{"compound": "trigonal Pt4S3Se5", "space_group": "No. 156", "system": "P3m1 order with 38% unlike pairs", "method": "PET-OMat-S (machine-learned potential)", "remark": "doubtful: it includes the strain energy of another functional's geometry", "ΔE relative to the P3m1 ordered structure (25% unlike pairs) [meV per atom]": 2.326}
{"compound": "monoclinic CrHO2", "space_group": "No. 6", "system": "+2.4% uniaxial strain along [001], other dimensions held", "method": "PBEsol", "largest atomic spin magnetic moment [μB]": 2.702, "total energy per atom referenced to zero strain [meV per atom]": 2.835, "uniaxial stress (+ tensile, − compressive) [GPa]": 5.036}
{"compound": "rhombohedral Ge2SiSn", "space_group": "No. 160", "system": "+1.6% biaxial strain in the (0001) plane", "method": "GFN1-xTB (tight binding)", "total energy per atom referenced to zero strain [meV per atom]": 4.540, "direction-averaged in-plane stress σip (positive for tension) [GPa]": 1.749}
{"compound": "monoclinic GeSi3TaTi3", "space_group": "No. 6", "system": "+3.6% shear strain between [100] and [010]", "method": "MS2", "density of electronic states g(E) within roughly 0.2 eV on either side of the Fermi level [states/eV per atom]": 0.550}
{"compound": "K2CoSe2O6", "space_group": "C2/m", "method": "r2SCAN", "largest atomic spin magnetic moment [μB]": 2.700}
{"compound": "triclinic H3NaNbO", "space_group": "No. 2", "method": "RPBE", "density of electronic states g(E) within roughly 0.4 eV on either side of the Fermi level [states/eV per atom]": 0.163}
{"compound": "Ru6AgNi", "space_group": "P-6m2", "system": "on the lattice of Co6AgNi", "method": "revTPSS", "density of electronic states g(E) within roughly 0.2 eV on either side of the Fermi level [states/eV per atom]": 1.188}
{"compound": "Ti3Sn", "space_group": "Pm-3m", "method": "PBE", "νH": 0.363}
{"compound": "orthorhombic AsPPt10Tl2", "space_group": "No. 47", "method": "PBEsol", "unit-cell edge length a [Å]": 3.988, "cell length b [Å]": 7.111, "unit cell dimension c [Å]": 7.977, "crystallographic density Dx [g/cc]": 18.10, "average distance from each atom to its closest neighbor [Å]": 2.551, "minimum distance from Pt to its nearest neighbors [Å]": 2.421}
{"compound": "monoclinic Cd3S4Zn", "space_group": "No. 8", "method": "PW91", "calculated smallest valence-to-conduction band gap at the same k-point [eV]": 1.188}
{"compound": "orthorhombic FeO6RuSb2", "space_group": "No. 25", "method": "LDA+U", "remark": "doubtful", "calculated E_gap [eV]": 0.0}
{"compound": "rhombohedral Hg7S4Se3", "space_group": "No. 160", "method": "Stillinger-Weber (force field)", "lowest optical-branch frequency at the BZ center (negative for an imaginary mode) [cm^-1]": 20.86}
{"compound": "tetragonal O4TiW", "space_group": "No. 119", "method": "MACE-MPA-0 (machine-learned potential)", "remark": "doubtful: it relaxed to a cell whose proportions differ from the given one's by over 8%", "mean atomic volume [Å3/atom]": 13}
{"compound": "cubic cadmium(II) telluride", "system": "-0.5% uniaxial strain along [111]", "method": "PBE", "remark": "without LO-TO splitting", "highest phonon wavenumber at q = 0 (without LO–TO splitting) [cm^-1]": 131, "measured": "unstrained CdTe (F-43m): highest zone-centre phonon = 141 cm⁻¹ (Raman scattering)"}
{"compound": "tetragonal HfO6Pb2Ti", "space_group": "No. 87", "method": "MACE-MPA-0 (machine-learned potential)", "remark": "without LO-TO splitting", "highest phonon wavenumber at q = 0 (without LO–TO splitting) [cm^-1]": 763}
{"compound": "orthorhombic CsFeS2", "space_group": "No. 71", "system": "+1.5% uniaxial strain along [010]", "method": "PBEsol", "magnetization M [μB per atom]": 0.0}
{"compound": "cubic CeOSe", "space_group": "No. 216", "method": "SevenNet-0 (machine-learned potential)", "formation energy per atom [eV/atom]": -1.9}
{"compound": "tetragonal Al8LuMn4", "space_group": "No. 139", "method": "PBE", "density of electronic states g(E) within roughly 0.4 eV on either side of the Fermi level [states/eV per atom]": 0.664}
{"compound": "cubic perovskite strontium hafnium sulfide", "method": "PBE", "electron effective mass m* [m_e]": 0.23}
{"compound": "Bi2IBr", "space_group": "Cm", "method": "PBE+D3(BJ)", "minimum distance from Bi to its nearest neighbors [Å]": 2.948, "largest Bi–ligand distance in the first coordination shell [Å]": 3.109}
{"compound": "orthorhombic zirconium nitride bromide", "space_group": "No. 59", "system": "-1.6% biaxial strain in the (001) plane", "method": "r2SCAN+D3(BJ)", "largest Zr–ligand distance in the first coordination shell [Å]": 2.138, "perpendicular strain ε⊥ along the (001) normal [%]": 1.373}
{"compound": "hexagonal cobalt monosilicide", "space_group": "No. 194", "system": "started as wurtzite", "method": "MACE-MPA-0 (machine-learned potential)", "total-energy difference E − E_P213 [meV per atom]": 671.0}
{"compound": "monoclinic Ag4CuInSn2", "space_group": "No. 6", "system": "-1% biaxial strain in the (010) plane", "method": "PET-OMat-S (machine-learned potential)", "mean atomic volume [Å3/atom]": 20}
{"compound": "stannic selenide", "system": "atomically thin sheet, +1.5% biaxial strain in its plane", "method": "r2SCAN", "ionisation energy [eV]": 6.5}
{"compound": "tetragonal BiCaReSb", "space_group": "No. 139", "method": "r2SCAN", "density of electronic states g(E) within roughly 0.2 eV on either side of the Fermi level [states/eV per atom]": 0.614}
{"compound": "Heusler CuRh2Sn", "method": "r2SCAN", "density of electronic states g(E) within roughly 0.2 eV on either side of the Fermi level [states/eV per atom]": 0.374, "average Fermi velocity [10⁵ m/s]": 5.487}
{"compound": "PbSnI4", "space_group": "R-3m", "system": "+1.5% biaxial strain in the (0001) plane", "method": "rev-vdW-DF2", "unit-cell edge length a [Å]": 4.594, "unit cell dimension c [Å]": 41.66, "crystallographic density Dx [g/cc]": 5.452, "average distance from each atom to its closest neighbor [Å]": 3.236, "minimum distance from Sn to its nearest neighbors [Å]": 3.219, "largest Sn–ligand distance in the first coordination shell [Å]": 3.219}
{"compound": "InPbSi", "space_group": "P63/mmc", "method": "PBE", "density of electronic states g(E) within roughly 0.2 eV on either side of the Fermi level [states/eV per atom]": 0.562}
{"compound": "tetragonal GaN4Sc3", "space_group": "No. 139", "method": "rVV10", "calculated smallest valence-to-conduction band gap at the same k-point [eV]": 0.598}
{"compound": "Y2GeSiO7", "space_group": "Cm", "method": "PBE", "formation energy per atom [eV/atom]": -2.9}
{"compound": "Pt3PdGeSi3", "space_group": "Pm", "method": "PBEsol", "formation energy per atom [eV/atom]": -0.7}
{"compound": "rhombohedral Ge4Sn", "space_group": "No. 160", "system": "+2.4% biaxial strain in the (010) plane, other dimensions held", "method": "MACE-MPA-0 (machine-learned potential)", "total energy per atom referenced to zero strain [meV per atom]": 12.20, "direction-averaged in-plane stress σip (positive for tension) [GPa]": 2.958}